How well do first-principles methods describe PbAlO(BO3) (Pbcn)?

Volume: lab: 11.74 Å³/atom (diffraction) | calculated: r²SCAN 11.76 Å³/atom